* Pb3GeS4 [#31]: DFT-HSE06 calculated min. direct gap 1.26 eV
* cadmium telluride CdTe: HSEsol calculated min. direct gap 1.51 eV, calculated Eg (with SOC) 1.20 eV, crystallographic density Dx 5.87 g/cm³, energy relative to competing phases -317 meV atom⁻¹ [lab value: band gap = 1.45 eV (298 K), band gap = 1.44 eV (cubic, direct), density = 5.85 g/cm³ (cubic)]
* Sc2TeS2 [P-3m1]: HSE06+D3 calculated min. direct gap 2.22 eV, calculated Eg (with SOC) 1.22 eV, crystallographic density Dx 4.05 g/cm³, energy relative to competing phases 109 meV atom⁻¹
* CaScAlSiO6 [#14]: DFT-r2SCAN calculated min. direct gap 5.64 eV
* AgCuCdSnS4 [I-4]: DFT-HSE06 calculated min. direct gap 1.11 eV
* strontium tin sulfide SrSnS3 [#62]: HSE06+D3 calculated min. direct gap 1.94 eV, crystallographic density Dx 4.64 g/cm³, energy relative to competing phases -32 meV atom⁻¹
* CsCuSe2 [P21/c]: DFT-HSE06 calculated min. direct gap 1.46 eV
* KSbS2 [C2/c]: HSE06+D3 calculated min. direct gap 2.12 eV, calculated Eg (with SOC) 2.02 eV, crystallographic density Dx 3.45 g/cm³, energy relative to competing phases -22 meV atom⁻¹ [lab value: band gap = 1.67 eV (polycrystal, 300 K, database entry flagged as not calculated), density = 3.19 g/cm³ (direct density measurement)]
* Ra3Sc2O5I2 [#139]: HSE06+D3 calculated min. direct gap 4.73 eV, crystallographic density Dx 7.24 g/cm³, energy relative to competing phases 33 meV atom⁻¹
* cadmium manganese oxide Cd2Mn3O8 [#12]: DFT-HSE06 calculated min. direct gap 3.28 eV
* Na2Ge(OH)6 [P-3]: DFT-HSE06 calculated min. direct gap 6.32 eV, calculated Eg (with SOC) 6.15 eV
* CuGePS [R3m]: DFT-HSE06 calculated min. direct gap 0.76 eV
* K2Ga4O7 [P-31m]: PBE0 calculated min. direct gap 5.63 eV, calculated Eg (with SOC) 5.59 eV, crystallographic density Dx 5.03 g/cm³, energy relative to competing phases 15 meV atom⁻¹
* Sc2TeSe2 [#71]: HSE06+D3 calculated min. direct gap 1.96 eV, crystallographic density Dx 4.95 g/cm³, energy relative to competing phases 50 meV atom⁻¹
* cesium actinium niobium oxide CsAcNb2O7 [#123]: DFT-HSE06 calculated min. direct gap 3.37 eV, crystallographic density Dx 6.21 g/cm³, energy relative to competing phases -3 meV atom⁻¹
* BeHgSi2Sb4 [#82]: DFT-HSE06 calculated min. direct gap 1.10 eV
* magnesium chromium niobium sulfide MgCr2Nb2S8 [#44]: DFT-HSE06 calculated min. direct gap 1.27 eV
* SrTcN3 [C2/c]: DFT-HSE06 calculated min. direct gap 2.61 eV
* CaMg(PO4)F [C2/c]: DFT-HSE06 calculated min. direct gap 7.69 eV
* (C5H5NBr)(BF4) [C2/c]: DFT-HSE06 calculated min. direct gap 4.88 eV
* lutetium zinc selenide Lu2ZnSe4 [#227]: DFT-HSE06 calculated min. direct gap 1.11 eV, calculated Eg (with SOC) 0.94 eV
* Mg3SeS2 [#9]: DFT-HSE06 calculated min. direct gap 4.10 eV
* indium selenide In2Se3 [#164]: HSE06+D3 calculated min. direct gap 1.17 eV, crystallographic density Dx 6.28 g/cm³, energy relative to competing phases 11 meV atom⁻¹ [lab value: In2Se3 (phase not stated): smallest direct gap = 1.42 eV (direct), density = 5.7 g/cm³]
* In3GaP4 [I-42m]: DFT-HSE06 calculated min. direct gap 1.67 eV [lab value: In0.75Ga0.25P (P63mc): band gap = 1.6 eV (nanostructure, 10 K, photoluminescence assigned to band-to-band emission)]